DFT results

DFT-r2SCAN predicts that tetragonal cobalt germanide (Co4Ge5) in P-4c2, no. 116 has a ΔEf of -0.02 eV per atom.

DFT-r2SCAN gives Mn2FeNiB4 in Pmma a ΔEf of -0.35 eV per atom.

r²SCAN+rVV10 gives arsenopyrite-type RhP2 in P21/c, no. 14 a ΔEf of -0.75 eV per atom.

r²SCAN+U gives SrLa2Fe2O7 in I4mm a ΔEf of -2.86 eV per atom.

r²SCAN+rVV10 gives trigonal zinc gallium hafnium sulfide (ZnGa2HfS6) in P-31m, no. 162 a ΔEf of -0.94 eV per atom.

r²SCAN+rVV10 gives tetragonal indium aluminum arsenide (InAl2As3) in I-42d, no. 122 a ΔEf of -0.52 eV per atom.

DFT-r2SCAN predicts that tetragonal intermetallic Mn3Ni in P4/nmm, no. 129 has a ΔEf of -0.15 eV per atom.

DFT-HSE06 gives trigonal NiCm2HfAs2F4 in P3m1, no. 156 a ΔEf of -2.67 eV per atom.

DFT-r2SCAN gives orthorhombic strontium tin carbide (SrSnC) in Cmmm, no. 65 a ΔEf of 0.04 eV per atom.

DFT-r2SCAN gives tetragonal LaMn2GeSi in I4mm, no. 107 a ΔEf of -0.64 eV per atom.

DFT-r2SCAN gives orthorhombic RbBF4 in Pnma, no. 62 a ΔEf of -3.25 eV per atom. As measured, it has a formation enthalpy of -1880 kJ/mol (298.15 K, National Bureau of Standards critical evaluation of thermochemical measurements).

DFT-r2SCAN gives tetragonal niobium germanide (Nb7Ge) in P4/mmm, no. 123 a ΔEf of -0.01 eV per atom.

r²SCAN+U predicts that monoclinic ruthenium vanadium oxide (Ru2VO5) in Cc, no. 9 has a ΔEf of -1.56 eV per atom.

r²SCAN+rVV10 gives monoclinic tin oxide (Sn3O4) in P21/c, no. 14 a ΔEf of -1.65 eV per atom.

r²SCAN+U gives rhombohedral iron molybdenum oxide (Fe2MoO6) in R3m, no. 160 a ΔEf of -1.69 eV per atom.

DFT-r2SCAN predicts that tetragonal niobium fluoride (NbF3) in I4/m, no. 87 has a ΔEf of -3.03 eV per atom.

DFT-r2SCAN gives TiCu3Si3 in Pmn21 a ΔEf of -0.05 eV per atom.

DFT-HSE06 gives orthorhombic strontium copper oxide (Sr4CuO5) in Immm, no. 71 a ΔEf of -2.37 eV per atom.

r²SCAN+rVV10 predicts that monoclinic LaHfSbO6 in C2/c, no. 15 has a ΔEf of -2.97 eV per atom.

DFT-r2SCAN predicts that Mo2Mn2Fe2Si5 in Ibam has a ΔEf of -0.35 eV per atom.

DFT-r2SCAN gives Mn3FeAl11 in P1 (no spin) a ΔEf of -0.19 eV per atom.

DFT-r2SCAN predicts that monoclinic lanthanum platinum niobium oxide (LaPtNbO6) in Pc, no. 7 has a ΔEf of -2.44 eV per atom.

DFT-r2SCAN predicts that orthorhombic copper molybdenum oxide (CuMoO4) in Cmcm, no. 63 has a ΔEf of -1.60 eV per atom. Measurements on CuMoO4 (P-1) find a formation enthalpy of -226.6 kcal/mol.

DFT-r2SCAN gives CuGaO3 in Immm a ΔEf of -1.19 eV per atom.

r²SCAN+U+rVV10 predicts that SnVO2 in Pc has a ΔEf of -1.90 eV per atom.

r²SCAN+rVV10 gives rock-salt SnSb a ΔEf of -0.01 eV per atom.

DFT-r2SCAN gives triclinic K3MnGa2O6(OH)4 in P1, no. 1 a ΔEf of -1.60 eV per atom.

r²SCAN+rVV10 gives orthorhombic Y4As2Se3 in Cmcm, no. 63 a ΔEf of -1.98 eV per atom.

DFT-r2SCAN gives rhombohedral CaBe4CN2 in R-3m, no. 166 a ΔEf of -0.84 eV per atom.

DFT-r2SCAN gives orthorhombic intermetallic SrZnSn5 in Cmc21, no. 36 a ΔEf of -0.22 eV per atom.

DFT-r2SCAN predicts that orthorhombic yttrium zirconium niobium oxide (YZr2NbO8) in Fmm2, no. 42 has a ΔEf of -3.57 eV per atom.

r²SCAN+U predicts that monoclinic nickel scandium oxide (NiSc2O5) in C2/c, no. 15 has a ΔEf of -2.63 eV per atom.